First-principles data

- LaGa3Al (space group I4mm): OFR2 average DOS within approximately ±0.2 eV of the Fermi level 0.351 states/eV per atom
- AlInWO6 (space group P312), +2% biaxial strain in the (10-10) plane: DFT (PBEsol) computed Eg^dir 2.423 eV
- CaGaAsO (space group P6_3mc): r2SCAN meta-GGA directional harmonic mean hole mass ⟨1/mh*⟩⁻¹ 0.235 mₑ
- lithium metagermanate (space group Cc): HSE06 hybrid DFT computed Eg^dir 5.456 eV; vs measured: Li2GeO3 (Cmc21): optical gap 6.0 eV
- Nb2CrZn (space group P4/mmm): HSE06 hybrid DFT (remark: doubtful) mean Fermi velocity ⟨vF⟩ 5.112 10⁵ m/s
- zinc telluride (space group P6_422), +1.2% biaxial strain in the (11-20) plane: SevenNet-0+D3(BJ) (machine-learned potential) min. optical phonon freq. at Γ (imag. as negative) 33.98 cm⁻¹
- KTaAs2 (space group I-42d): evGW@r2SCAN computed Eg^dir 1.340 eV
- MgVI4 (space group R-3m), +3.6% uniaxial strain along [11-20]: r2SCAN+D3(BJ) c-axis lattice parameter 40.62 angstrom, density ρ 4.746 g/cc, average distance from each atom to its closest neighbor 2.866 angstrom, d_min(Mg–first shell) 2.887 angstrom, longest Mg bond length in the first coordination shell 2.946 angstrom, average transverse strain -0.840 %